Hf<sub>10</sub>Ga<sub>6</sub>C (No. 162) by DFT-r2SCAN -> cell volume per atom 18.4 Å3/atom
Hf<sub>5</sub>ZrC<sub>2</sub>P<sub>2</sub> (No. 38) by DFT-PBEsol -> cell volume per atom 15.6 Å3/atom
La<sub>2</sub>IrRhAu (No. 6) by MACE-MPA-0 (machine-learned potential) -> cell volume per atom 23.7 Å3/atom
Hf2CoN2 (I4/mmm) by DFT-PBEsol -> cell volume per atom 11.4 Å3/atom
Cd<sub>2</sub>ZnSSe<sub>2</sub> (No. 156) by Stillinger-Weber (force field) -> cell volume per atom 25.0 Å3/atom
Y<sub>3</sub>AlN<sub>4</sub> (No. 221) by DFT-HSE06 -> cell volume per atom 13.3 Å3/atom
LiCaAs (No. 62) by DFT-PBEsol -> cell volume per atom 20.0 Å3/atom
ordered Sn<sub>0.1</sub>Ge<sub>0.1</sub>Si<sub>0.8</sub> (No. 8) by DFT-PBEsol -> cell volume per atom 21.5 Å3/atom
Cd<sub>4</sub>HgS<sub>4</sub>Se (No. 8) by DFT-HSE06 -> cell volume per atom 26.2 Å3/atom
BaCuSb (No. 194) by PET-OMat-S (machine-learned potential) -> cell volume per atom 29.6 Å3/atom
BaAgBiS3 (P2_1/m) by DFT-r2SCAN -> cell volume per atom 26.4 Å3/atom
TiGe<sub>2</sub> (No. 180) by DFT-HSE06 -> cell volume per atom 15.6 Å3/atom [experiment: TiGe2 (Fddd): volume 15.97 Å³/atom (diffraction)]
YZr<sub>4</sub>Ru<sub>5</sub> (No. 123) by DFT-PBEsol -> cell volume per atom 17.3 Å3/atom
Fe<sub>5</sub>Ga (No. 12) by MACE-MPA-0 (machine-learned potential) -> cell volume per atom 12.2 Å3/atom
Ti<sub>2</sub>ZrCoRh<sub>2</sub> (No. 107) by MACE-MPA-0 (machine-learned potential) -> cell volume per atom 15.4 Å3/atom
ScIrCoSn (No. 216) by DFT-r2SCAN -> cell volume per atom 16.0 Å3/atom